{"formula": "rhombohedral LuY₂FeCo₈", "sg": "R3m", "xc": "DFT-r2SCAN", "E_f [eV atom⁻¹]": -0.15}
{"formula": "TiCu4", "sg": "I4/m", "xc": "DFT-PBEsol", "E_f [eV atom⁻¹]": -0.09, "expt.": "TiCu4 (Pnma): formation enthalpy -27.65 kJ/mol, or -0.05731 eV/atom (calorimetry)"}
{"formula": "La2AgSi2", "sg": "C2/m", "xc": "DFT-HSE06", "remark": "doubtful: it includes the strain energy of another functional's geometry", "E_f [eV atom⁻¹]": -0.68}
{"formula": "PtCu4Ga", "sg": "P-3m1", "xc": "DFT-r2SCAN", "E_f [eV atom⁻¹]": -0.17}